Task: estimate the SevenNet-l3i5+D3(BJ) (machine-learned potential) result for SnGeSi₂O₈ (Pm) ((001) biaxial strain, ε = +0.75%).
Answer: mean atomic volume 9.4 Å³/atom

Task: estimate the SCAN result for TiHfN₂ (P4/mmm) (P = 4 GPa).
Answer: mean atomic volume 10.4 Å³/atom

Task: estimate the DFT (PBE) result for Al₃NiRu (I4mm) ((110) biaxial strain, ε = +2%).
Answer: mean atomic volume 13.7 Å³/atom

Task: estimate the rigid-ion Morse (force field) result for ZnMg₂O₃ (P3̄m1) ((0001) biaxial strain, ε = -1.2%).
Answer: mean atomic volume 9.2 Å³/atom

Task: estimate the DFT (PBEsol) result for Sc4O4TeSe (Cmmm).
Answer: mean atomic volume 15.2 Å³/atom

Task: estimate the PET-MAD-S 1.6 (machine-learned potential) result for AlGaBN₃ (P3m1) (P = 4 GPa).
Answer: mean atomic volume 9.1 Å³/atom

Task: estimate the MACE-MPA-0 (machine-learned potential) result for rock-salt VH (Fm-3m).
Answer: mean atomic volume 7.9 Å³/atom

Task: estimate the rigid-ion Morse (force field) result for GeSi₃O₈ (P4̄) ((001) biaxial strain, ε = +1%) (remark: doubtful).
Answer: mean atomic volume 18.0 Å³/atom

Q: What does DFT-LDA give for SiSe₂ (silicon diselenide) (Ibam) ((100) biaxial strain, ε = +1.5%)?
A: The mean atomic volume is 26.9 Å³/atom.
In experiments on unstrained SiSe2 (Ibam), the volume is 28.28 Å³/atom (diffraction).

Task: estimate the PET-OMat-S (machine-learned potential) result for WCoSi₂ (P4/mmm).
Answer: mean atomic volume 12.8 Å³/atom

Task: estimate the SevenNet-0 (machine-learned potential) result for Ga₂In₄YLu (Pmm2) ((001) biaxial strain, ε = +2%).
Answer: mean atomic volume 23.3 Å³/atom

Q: What does DFT-LDA give for Pt₂S₂SeTe (Cm) (-2% [100] uniaxial strain)?
A: The mean atomic volume is 18.9 Å³/atom.